MgBeHg4S6 in Cm by DFT (LDA) => hole effective mass (harmonic mean over directions) 0.259 m_0
Cu2NiO3 in Pmmn, (010)-oriented surface, 4.7 Å film by DFT-HSE06 (remark: not the ground state) => average DOS within approximately ±0.2 eV of the Fermi level 0.194 states/eV per atom, spin polarization ratio near the Fermi energy 10.19 %
SrNiSnGe2 in I4mm, neutral Sn vacancy defect (Vac_Sn), 25-atom cell, from the pure elements by DFT-PBEsol => defect formation enthalpy ΔH_f 1.36 eV
ZrP2O6F2 in P-3m1, nanosheet, 3 layers by DFT (LDA) => electron affinity 4.02 eV
Fe2AlB2 in P4/mbm by DFT-HSE06 => average DOS within approximately ±0.2 eV of the Fermi level 0.112 states/eV per atom, spin polarization ratio near the Fermi energy 15.87 %, largest atomic spin magnetic moment 1.746 μ_B [expt.: Fe2AlB2 (orthorhombic Fe2AlB2 type, Cmmm): ordered moment = 1 μB (powder, for Fe, magnetometry)]
Co8BC3 in C2/m by PBEsol+SOC => calculated E_g 0.00 eV
ordered LiSn0.5Ge0.5S2 in Cm, Ga-for-Sn substitution (Ga_Sn), 1 in 4 by DFT-r2SCAN (remark: doubtful) => net μ_spin per cell 1 μ_B, largest atomic spin magnetic moment 0.264 μ_B
Te3As4 in R-3m, P substituting for As (3-fold site), 1 in 16 by rVV10 => ΔE_sub 0.32 eV
Ru3Co3Ni2Al4 in P2/m, (100) surface, 6.1 Å film by HISS => average DOS within approximately ±0.2 eV of the Fermi level 0.210 states/eV per atom, spin polarization ratio near the Fermi energy 5.04 %, largest atomic spin magnetic moment 1.820 μ_B
ordered InTe0.75S0.25 in Pm by DFT-HSE06 (remark: doubtful: it includes the strain energy of another functional's geometry) => excess enthalpy over a mechanical mixture of Pnnm InS and Pnnm InTe 16.61 meV/atom
Sc2CF2 in P-3m1 by vdW-DF3-opt1 => cell volume per atom 12.3 Å³/atom
Ru4CoNi2 in Fmm2 by DFT-PBEsol => cell volume per atom 12.1 Å³/atom